Calculated properties

* K2CrBr4 [P4/mmm, No. 123]: r2SCAN+U+rVV10 shifted to the HSE06 gap direct absorption onset at α = 1 μm⁻¹ 4.96 eV, calculated energy difference ΔE (absorption onset minus band gap) 0.73 eV, direct absorption onset at α = 10 μm⁻¹ 5.03 eV, direct-transition absorption coefficient α(589 nm) 0.00 per μm, ideal PCE at 0.5 μm absorber thickness (direct transitions only) 0.0 %
* Ni3Rh13 [Amm2]: r²SCAN largest sphere-integrated spin magnetic moment 0.96 Bohr magnetons
* Cs3YTh2S6 [C2/m, No. 12]: r2SCAN+rVV10 Bader volume averaged over Cs sites 35.4 Å³, Bader volume averaged over Y sites 15.5 Å³, Bader volume averaged over Th sites 22.4 Å³, Bader volume averaged over S sites 31.3 Å³
* ZrFe [Pm-3m, No. 221]: r²SCAN modulus of rigidity (G) 56.1 GPa, E 146 GPa, ν 0.30, ρ_calc 7.56 g/cc, bulk modulus under hydrostatic loading 122 GPa, universal anisotropic index 0.99
* potassium cyanate [Ima2, No. 46]: r²SCAN effective electron mass in the a direction 0.52 mₑ, m_e* along b 0.65 mₑ, m_e* along c 0.66 mₑ
* D88 pentatitanium trisilicide: r²SCAN modulus of rigidity (G) 103 GPa, E 250 GPa, ν 0.22, ρ_calc 4.38 g/cc, bulk modulus under hydrostatic loading 147 GPa, universal anisotropic index 0.09; vs observed: shear modulus = 96 GPa (single crystal, Hill average of elastic constants measured by resonance), Young's modulus = 225 GPa (Mn5Si3 type), Poisson's ratio = 0.22 (hexagonal D88 (Mn5Si3 type), single crystal, derived from measured single-crystal elastic constants), density = 4.32 g/cm³ (hexagonal, X-ray density), bulk modulus = 140 GPa (single crystal, Hill average of elastic constants measured by resonance)
* V4CN [C2/m, No. 12]: r²SCAN C46 -57.3 GPa
* BaCoRhAs2 [I-4m2, No. 119]: r²SCAN Ba 5p orbital occupancy per atom 6.0, E_F-referenced center of mass of the occupied Ba 5p partial DOS -14.07 eV, Co 3d orbital occupancy per atom 7.9, E_F-referenced center of mass of the occupied Co 3d partial DOS -2.24 eV, Rh 4d orbital occupancy per atom 8.4, E_F-referenced center of mass of the occupied Rh 4d partial DOS -3.14 eV
* Ca3YS4 [Cmmm]: r²SCAN luminous transmittance T_lum for a 10 nm thin film 94 %, spectral extent of optical hyperbolicity 0.00 eV, mean imaginary dielectric constant ε₂ due to interband transitions at wavelengths of 800 to 2500 nm 0.59
* Co2PdTa4Se12 [C2/m, No. 12]: r2SCAN+rVV10 Fermi-level density of states g(E_F) in the presence of SOC 0.06 per eV per atom
* BaSr3Ag [Pm-3m, No. 221]: r²SCAN C11 29.0 GPa, C12 9.1 GPa, C44 8.3 GPa
* KReH2Cl8 [P-1, No. 2]: r2SCAN+rVV10 magnitude of the Re quadrupole coupling constant 822 MHz, highest NQR transition frequency for Re 245 MHz, main component V_zz of the EFG tensor at H 2.09 ×10²¹ V/m², EFG asymmetry parameter η at the H site 0.01, magnitude of the H quadrupole coupling constant 0.144 MHz, highest NQR transition frequency for H 0.109 MHz
* gadolinium pyrogermanate [P1, No. 1]: r²SCAN C24 -19.8 GPa, C25 -9.0 GPa, C26 -2.8 GPa, C34 16.3 GPa, C35 2.0 GPa, C36 -2.7 GPa
* AgAuS3 [P21/c, No. 14]: r²SCAN main component V_zz of the EFG tensor at Ag -12.3 ×10²¹ V/m², EFG asymmetry parameter η at the Ag site 0.98
* Sc2Pd9Au [P4/mmm, No. 123]: r²SCAN unscreened free-electron (Drude) plasma energy 3.68 eV, smallest principal value of unscreened ħω_p 2.89 eV, lowest plasmon excitation energy 8.73 eV, solar absorptivity of the opaque material 40 %, luminous transmittance T_lum for a 10 nm thin film 16 %, spectral extent of optical hyperbolicity 0.00 eV
* SnAs4S7 [P21/m, No. 11]: r2SCAN+rVV10 Sn 5s orbital occupancy per atom 1.8, occupied Sn 5s band center relative to the valence band maximum -5.78 eV, Sn 5p orbital occupancy per atom 1.7, As 4s orbital occupancy per atom 1.9, occupied As 4s band center relative to the valence band maximum -10.99 eV, As 4p orbital occupancy per atom 2.7